First-principles data

Compound; Symmetry; System; Theory; Result; expt.
cubic CuPtSb; F-43m; -; DFT-LDA; "density of states N(E) averaged over approximately EF ± 0.2 eV 0.446 states/eV per atom; average vF 9.046 10⁵ m/s; direction-averaged ωp 7.241 eV; ⟨ρλ⟩ (orientational average) 8.480 10⁻¹⁶ Ω m²"; -
trigonal Re2S2SeTe; P3m1; -; r2SCAN+rVV10; density of states N(E) averaged over approximately EF ± 0.2 eV 0.684 states/eV per atom; -
cubic SrPd4In; F-43m; -; rev-vdW-DF2; density of states N(E) averaged over approximately EF ± 0.2 eV 0.439 states/eV per atom; -
tetragonal TiMo2Pt; P4_2/mmc; -; LDA (VWN); density of states N(E) averaged over approximately EF ± 0.2 eV 1.266 states/eV per atom; -
tetragonal Sr4Cu2N; I4/mmm; -; HISS; density of states N(E) averaged over approximately EF ± 0.2 eV 0.409 states/eV per atom; -
orthorhombic LaCuIn2Si; Imm2; -; HISS; density of states N(E) averaged over approximately EF ± 0.2 eV 0.345 states/eV per atom; -
orthorhombic Ta3MoW4; Cmmm; -; DFT (PBEsol); density of states N(E) averaged over approximately EF ± 0.2 eV 0.471 states/eV per atom; -
rhombohedral MgVCl6; R-3; lattice parameters set to MgCrCl6 values; DFT (PBEsol); "density of states N(E) averaged over approximately EF ± 0.2 eV 0.645 states/eV per atom; spin polarization around the Fermi energy 100 %; maximum local spin moment 1.016 μ_B"; -
hexagonal InVSe2; P-6m2; +0.75% shear deformation between [0001] and [1-100]; DFT (PBEsol); "density of states N(E) averaged over approximately EF ± 0.2 eV 0.509 states/eV per atom; average vF 3.580 10⁵ m/s; E_strain 0.045 meV per atom; shear stress 0.089 GPa"; -
cubic MnRh2Ga; Fm-3m; uniaxial [001] strain of -1.5%; DFT (PBEsol); "density of states N(E) averaged over approximately EF ± 0.2 eV 0.615 states/eV per atom; average vF 2.185 10⁵ m/s; spin polarization around the Fermi energy 86.99 %; maximum local spin moment 3.402 μ_B; E_strain 1.852 meV per atom; uniaxial stress σ (positive in tension) -2.957 GPa"; -
gamma-molybdenum monocarbide; -; +2% biaxial (0001) strain at constant perpendicular cell length; AM05; "density of states N(E) averaged over approximately EF ± 0.2 eV 0.221 states/eV per atom; average vF 5.609 10⁵ m/s; E_strain 20.41 meV per atom; average in-plane stress (σxx + σyy)/2 (tensile > 0) 15.99 GPa"; -
Ti3S3Se2Te; R3; at 1 GPa; DFT (PBEsol); density of states N(E) averaged over approximately EF ± 0.2 eV 0.330 states/eV per atom; -
manganese aluminium boride MAB phase; -; uniaxial [100] strain of -1%; DFT (PBEsol); "density of states N(E) averaged over approximately EF ± 0.2 eV 0.537 states/eV per atom; spin polarization around the Fermi energy 21.88 %; maximum local spin moment 0.369 μ_B; E_strain 1.068 meV per atom; uniaxial stress σ (positive in tension) -3.724 GPa"; unstrained Mn2AlB2 (Cmmm): ordered moment 0.71 μB (for Mn, 1.6 K, neutron powder diffraction)
orthorhombic ZrTiB4; Immm; -; HSE06 hybrid DFT; density of states N(E) averaged over approximately EF ± 0.2 eV 0.095 states/eV per atom; -
Cu3Au2Sn; C2/m; -3% biaxial strain in the (010) plane; r2SCAN-L; "density of states N(E) averaged over approximately EF ± 0.2 eV 0.316 states/eV per atom; E_strain 5.349 meV per atom; average in-plane stress (σxx + σyy)/2 (tensile > 0) -1.728 GPa"; -
LaCoZn; P-6m2; -; DFT (PBEsol); "density of states N(E) averaged over approximately EF ± 0.2 eV 0.790 states/eV per atom; average vF 2.885 10⁵ m/s"; -